DFT results

Na6Cl5I (Cmmm), +1.5% biaxial strain in the (001) plane | PET-MAD-S 1.6 (machine-learned potential) | volume: 24.6 Å^3/atom
LuAuGe (P63mc), +0.75% uniaxial strain along [11-20] | AM05 | volume: 19.6 Å^3/atom; vs experimental value: unstrained LuAuGe (P63mc): volume = 19.68 Å³/atom (diffraction)
Ti2W3CN4 (P3m1, no. 156), -1% (0001) biaxial strain | PET-MAD-S 1.6 (machine-learned potential) | strain energy E_s: 3.770 meV atom⁻¹ | mean biaxial stress (tension positive): -6.093 GPa
GaAg (Pm-3m, no. 221) | PBEsol | calculated bandgap: 0.00 eV
W3MoS8 (Imm2), -2% uniaxial strain along [100] | PET-MAD-S 1.6+D3(BJ) (machine-learned potential) | strain energy E_s: 5.401 meV atom⁻¹ | σ (uniaxial, tension positive): -4.890 GPa
ordered GaSb0.8As0.2 (R3m, no. 160) | PBE+D3(BJ) | E_f: -0.14 eV/atom
alpha-quartz SiO2 (P3_221, no. 154), -2% uniaxial strain parallel to [0001] | PBEsol | lowest zone-center optical phonon frequency (negative if imaginary): 125.1 cm-1 | average high-frequency dielectric constant: 2.499; vs experimental value: unstrained SiO2 (α-quartz, P3121): electronic permittivity = 2.4
rock-salt LuTe (Fm-3m, no. 225) | PBE | elastic modulus C44: 1.07 GPa | ν (Hill average): 0.384
HgSnSe2 (R-3m, no. 166) | PBE | volume: 25.8 Å^3/atom
InGaAsSb (Pm) | MS2 | calculated bandgap: 0.00 eV
InGaO3 (Cm, no. 8), -1.2% uniaxial strain parallel to [010] | PET-OMat-S (machine-learned potential) | volume: 12.7 Å^3/atom; vs experimental value: unstrained InGaO3 (P63/mmc): volume = 11.42 Å³/atom (diffraction)
InAlPSb (Pmm2, no. 25) | r²SCAN | volume: 27.2 Å^3/atom
ScRuP (P-62m, no. 189), -1% (0001) biaxial strain | LDA | calculated bandgap: 0.00 eV
Mn3Bi2O8 (Cmce, no. 64) | r²SCAN | total magnetic moment per atom: 0.85 μ_B/atom
Fe2Cu2InAl (P-6m2, no. 187), at p = 10 GPa | PBEsol | density of states at the Fermi level: 0.988 states/eV per atom | near-E_F spin polarization: -64.19 % | maximum site-projected spin moment: 2.164 μ_B
TiMo (Cmmm, no. 65) | PET-MAD-S 1.6 (machine-learned potential) | volume: 16.0 Å^3/atom
ordered InP0.5As0.5 (P3m1, no. 156), P3m1 atomic arrangement with 12% mixed pairs | PBEsol | calculated bandgap: 0.00 eV
HfFeCoNi (Pmm2) | PBEsol | D(E) averaged from about 0.2 eV below to about 0.2 eV above E_F: 0.947 states/eV per atom | mean magnitude of the group velocity on the Fermi surface: 2.246 10⁵ m/s | near-E_F spin polarization: -66.50 % | maximum site-projected spin moment: 2.573 μ_B
ordered In0.5Al1.5O3 (R3, no. 146), -2% (0001) biaxial strain | MACE-MPA-0 (machine-learned potential) | strain energy E_s: 11.92 meV atom⁻¹ | mean biaxial stress (tension positive): -10.15 GPa
alpha-LiGaO2, -1% uniaxial strain parallel to [0001] | PBEsol (remark: without LO-TO splitting) | highest phonon wavenumber at q = 0 (without LO–TO splitting): 569 cm-1
FeCl2 (P4_2/mnm, no. 136), -0.8% (001) biaxial strain | PET-OMat-S (machine-learned potential) (remark: not the ground state) | strain energy E_s: 0.420 meV atom⁻¹ | mean biaxial stress (tension positive): -0.404 GPa
ZrTe2 (P-3m1, no. 164), at p = 2 GPa | PBE+D3(BJ) | lattice parameter a: 3.814 Å | c-axis lattice parameter: 6.432 Å | density: 7.098 g/cm3 | average distance from each atom to its closest neighbor: 2.868 Å | shortest Zr nearest-neighbour distance: 2.868 Å | maximum distance from Zr to its first-shell neighbors: 2.868 Å; vs experimental value: ZrTe2 (CdI2 type, P-3m1) at ambient pressure: a = 3.94 Å; ZrTe2 (P-3m1) at ambient pressure: density = 6.38 g/cm³
CuGaO2 (P4mm, no. 99) | LDA | D(E) averaged from about 0.2 eV below to about 0.2 eV above E_F: 0.345 states/eV per atom | mean magnitude of the group velocity on the Fermi surface: 5.309 10⁵ m/s | elastic modulus C11: 136.0 GPa | elastic modulus C12: 129.5 GPa | elastic modulus C13: 10.63 GPa | elastic modulus C33: 52.07 GPa
K5SeCl3 (P-62m, no. 189) | HSE06@PBE | calculated smallest direct gap: 1.665 eV
Zn2SnSiO6 (R3, no. 146) | PBEsol | effective mass of electrons: 0.24 m₀
Eu3NbB7 (Cmcm, no. 63) | PBE+U | total magnetic moment per atom: 1.89 μ_B/atom
Ge5Si9 (R3m, no. 160), -1.5% (0001) biaxial strain | PBEsol | strain component in the direction normal to (0001): 0.663 %
ordered RuCl1.5Br1.5 (Amm2, no. 38) | rVV10 | D(E) averaged from about 0.2 eV below to about 0.2 eV above E_F: 0.740 states/eV per atom
Ti3SiO8 (C2, no. 5) | LDA (remark: doubtful) | hole eff. mass (directional harmonic avg.): 1.433 m₀
CeB6 (Pm-3m, no. 221) | PBEsol (remark: without LO-TO splitting) | highest phonon wavenumber at q = 0 (without LO–TO splitting): 1336 cm-1; vs experimental value: highest zone-centre phonon = 1271 cm⁻¹ (single crystal, 300 K, Raman scattering)
ordered GaSe0.5S0.5 (P-6m2, no. 187), -1.5% (0001) biaxial strain | LDA | lowest zone-center optical phonon frequency (negative if imaginary): 23.39 cm-1
Sn2C3 (R-3m, no. 166) | rev-vdW-DF2 | D(E) averaged from about 0.2 eV below to about 0.2 eV above E_F: 0.244 states/eV per atom